Calculations on Na4Au2PBi (space group Amm2) with HISS yield a lowest optical phonon at the zone centre (negative if imaginary) of 43.25 cm⁻¹.
Measurements on unstrained BN (F-43m) find a thermal conductivity of 760 W/(m K) (300 K). Measurements on unstrained BN (cubic, F-43m) find a thermal conductivity of 740 W/(m K) (296 K) and a thermal conductivity of 6 W/(cm K) (polycrystal). With GGA-PBEsol, we obtain for cubic BN (-1% uniaxial strain parallel to [111]) a lowest optical phonon at the zone centre (negative if imaginary) of 1049 cm⁻¹, a mean lattice thermal conductivity at 300 K of 916.4 W/(m K), a lattice thermal conductivity across the c axis at 300 K of 901.8 W/(m K), a lattice thermal conductivity along the c axis at 300 K of 945.6 W/(m K) and a mean lattice thermal conductivity at 300 K with a single isotope of each element of 1915 W/(m K).